According to r²SCAN, Pd2MgThGe2 (space group P-3m1) has a formation energy of -0.8 eV/atom. According to r2SCAN+U, BiMn3O8 (space group P4332) has a formation energy of -1.6 eV/atom. According to r²SCAN, CaYCuSe3 (space group Cmcm) has a formation energy of -1.7 eV/atom. At the r²SCAN level, CrNb4C2S4 (space group P2/m) shows a formation energy of -1.0 eV/atom. According to r²SCAN, NiAgSe2 (space group R-3m) has a formation energy of -0.2 eV/atom. At the r2SCAN+U level, V2CaRb3F9 (space group P-3m1) shows a formation energy of -3.3 eV/atom. At the r2SCAN+rVV10 level, GaBa2 (space group I4/mmm) shows a formation energy of -0.3 eV/atom. According to r²SCAN, AlCe (space group Cmcm) has a formation energy of -0.4 eV/atom. Experimentally, AlCe (Cmcm) has a formation enthalpy of -92 kJ/mol (give or take 0.031, at 300 K, by direct isoperibol calorimetry). At the r2SCAN+rVV10 level, Bi2Tl6Cs (space group P4/mmm) shows a formation energy of -0.1 eV/atom. According to r2SCAN+U, Rb2CrU3O12 (space group R-3m) has a formation energy of -2.8 eV/atom. At the r²SCAN level, Zn2RhSc (space group I4/mmm) shows a formation energy of -0.6 eV/atom. At the r²SCAN level, Rh6Y2BC (space group Fm-3m) shows a formation energy of -0.7 eV/atom.